Simulation summary

BaSrAg₂P₂ [No. 164] by r2SCAN → Debye temperature derived from elastic moduli 294.2 K
GaAl₃PAs₃ [No. 156] by PET-OMat-S+D3(BJ) (machine-learned potential) → enthalpy of formation -0.41 eV atom⁻¹
HfTi₅Mo₂Ga₄ [No. 12] by PBEsol → enthalpy of formation -0.44 eV atom⁻¹
CuGaS₂ [No. 166] by HSE06 → enthalpy of formation -0.52 eV atom⁻¹
La₃AlC [No. 221] by r2SCAN (remark: without LO-TO splitting) → highest Γ-point phonon frequency 137 cm⁻¹
In₂ZrBr₆ [No. 164] by r2SCAN+rVV10 → mean nearest-neighbor separation 2.759 angstrom, lattice parameter a 7.406 angstrom, unit cell dimension c 6.079 angstrom, mean radius of the first coordination shell around the bromine site 2.625 angstrom
L12 Pt₃In [No. 221], under uniaxial strain of +1.5% in the [111] direction by optB88-vdW → density of states within about 0.2 eV of the Fermi energy 0.817 states/eV per atom, average v_F 3.719 10⁵ m/s, strain energy 2.405 meV atom⁻¹, σ_uniaxial (tensile > 0) 2.986 GPa
Ti₂Ni₂Cu₂InAl [No. 115] by rVV10 → cell volume per atom 14.2 Å³/atom
Hf₃TaRh₂ [No. 123] by LDA → density of states within about 0.2 eV of the Fermi energy 0.656 states/eV per atom
Zn₂GeSiN₄ [No. 121], under uniaxial strain of -3% in the [001] direction by r2SCAN → computed band gap E_g 2.30 eV
LiAsF₆ [No. 225] by r2SCAN+D3(BJ)-ATM → lowest zone-centre optic mode frequency (negative when imaginary) -64.81 cm⁻¹, mean clamped-ion dielectric constant 1.862, mean long-wavelength refractive index 1.365, optical birefringence (extraordinary minus ordinary) 0.000
Li₂CuAs [No. 194] by r2SCAN → density of states within about 0.2 eV of the Fermi energy 0.072 states/eV per atom
Sc2AuIn [P4/mmm], at 0.5 GPa by SCAN (remark: doubtful) → average v_F 4.240 10⁵ m/s
TiNbN2 [I41/amd] by r2SCAN → density of states within about 0.2 eV of the Fermi energy 0.443 states/eV per atom
Hf2ZrTiO8 [Cmmm] by PBEsol → K_0 223 GPa
Sr₃SbBr₃ [No. 221] by r2SCAN (remark: without LO-TO splitting) → highest Γ-point phonon frequency 162 cm⁻¹
ordered Sc₀.₅Ga₀.₅N [No. 166] by PET-OMat-S+D3(BJ) (machine-learned potential) → directionally averaged lattice thermal conductivity κ_L at room temperature 10.77 W/m·K, κ_ph(300 K) perpendicular to the c axis 11.44 W/m·K, c-axis phonon thermal conductivity κ_ph at room temperature 9.447 W/m·K, average lattice thermal conductivity of the isotopically pure crystal at room temperature 10.83 W/m·K
MoRu₂Ni [No. 123] by PBEsol+DMFT → long-time d-shell moment in the paramagnet (maximum over sites) 0.102 μB, largest instantaneous d-electron local moment 1.762 μB, quasiparticle mass renormalisation 1.232
HfSe₂ [No. 166], at the lattice parameters of TiSe₂ by rVV10 → computed band gap E_g 0.00 eV [lab value: unstrained HfSe2 (phase not stated): band gap = 1.13 eV (indirect, bulk)]
ScGaAlN₃ [No. 44], at 7.5 GPa by PET-OMAD-S (machine-learned potential) → directionally averaged lattice thermal conductivity κ_L at room temperature 11.62 W/m·K, average lattice thermal conductivity of the isotopically pure crystal at room temperature 11.65 W/m·K
PtPdNi₂Si₂ [No. 156] by LDA → density of states within about 0.2 eV of the Fermi energy 0.374 states/eV per atom
BaTeI [No. 71] by PBEsol (remark: without LO-TO splitting) → highest Γ-point phonon frequency 180 cm⁻¹
ScHfP2 [I41/amd] by MVS → density of states within about 0.2 eV of the Fermi energy 0.311 states/eV per atom
RuRh₂In₃ [No. 123] by HISS → cell volume per atom 16.1 Å³/atom
ordered InP₀.₅Sb₀.₅ [No. 160] by PET-MAD-S 1.6 (machine-learned potential) → cell volume per atom 30.1 Å³/atom
LiY₂Ag [No. 123] by r2SCAN → cell volume per atom 24.8 Å³/atom
LaAuSeTe [No. 166] by HSE06 (remark: doubtful) → computed band gap E_g 0.38 eV
kesterite Ag₂ZnSiS₄ by MS-PBEl → enthalpy of formation -0.43 eV atom⁻¹
In4Sn2SeS [I-4] by PBEsol → transverse elastic wave velocity in the polycrystal 1.727 km/s, Debye temperature derived from elastic moduli 182.4 K
PbFe₂S₄ [No. 87] by HSE06 (remark: without LO-TO splitting) → highest Γ-point phonon frequency 392 cm⁻¹
2H-WSe2 [P63/mmc], -1% uniaxial strain along [11-20] by HSE06+D3(BJ) → computed band gap E_g 1.49 eV [lab value: unstrained WSe2 (P63/mmc): band gap = 1.25 eV (an indirect gap, at an unstated temperature)]
HfRh2Cu [Fm-3m] by SevenNet-l3i5 (machine-learned potential) → enthalpy of formation -0.67 eV atom⁻¹